{"formula": "SnGe₄", "sg": "Cm, no. 8", "case": "Al-for-Sn substitution (site 1 of 2), on 1 of 6 sublattice sites", "xc": "WC", "remark": "doubtful: it includes the strain energy of another functional's geometry", "substitution energy E_sub [eV]": 0.07}
{"formula": "Mn2CoAl", "sg": "F-43m", "case": "Sn substituting for Co, 1 in 8", "xc": "r²SCAN", "remark": "doubtful: the run may have ended in a false, metastable or unconverged electronic or spin state", "substitution energy E_sub [eV]": 1.57}
{"formula": "In₂SnBi₂", "sg": "C2/m, no. 12", "case": "Tl-for-In substitution (2-fold site), on 1 of 12 sublattice sites", "xc": "GGA-PBEsol", "lattice parameter a [Å]": 9.506, "lattice parameter b [Å]": 5.595, "lattice constant c [Å]": 11.44, "mean dopant–neighbour distance over the 2 closest atoms [Å]": 3.164, "change in cell volume per atom [%]": 0.339}
{"formula": "gallium phosphide", "sg": "P4₂/mnm, no. 136", "xc": "revTPSS", "calculated energy band gap [eV]": 1.16, "experimental value": "GaP (F-43m): band gap = 2.2 eV (surface-barrier photoresponse)"}
{"formula": "Mg3BN3", "sg": "P4/mmm", "case": "Cu substituting for Mg (5-fold site), 1 in 24", "xc": "r²SCAN+rVV10", "remark": "doubtful", "total spin magnetic moment of the cell [μB]": 0.333, "highest spin magnetic moment among all atomic sites [μB]": 0.191}
{"formula": "RbCN₅O₂", "sg": "P1, no. 1", "case": "Sr-for-Rb substitution, on 1 of 4 sublattice sites", "xc": "GGA-PBEsol", "remark": "doubtful: it relaxed to a cell whose proportions differ from the given one's by over 8%", "total spin magnetic moment of the cell [μB]": 1, "highest spin magnetic moment among all atomic sites [μB]": 0.124}
{"formula": "IrPTe", "sg": "Pbca, no. 61", "case": "(001) slab, slab thickness = 12.2 Å", "xc": "GGA-PBEsol", "γ_surf [J/m^2]": 0.89}
{"formula": "BaIrPtGa₂", "sg": "P4/nmm, no. 129", "xc": "HSE", "calculated energy band gap [eV]": 0.00}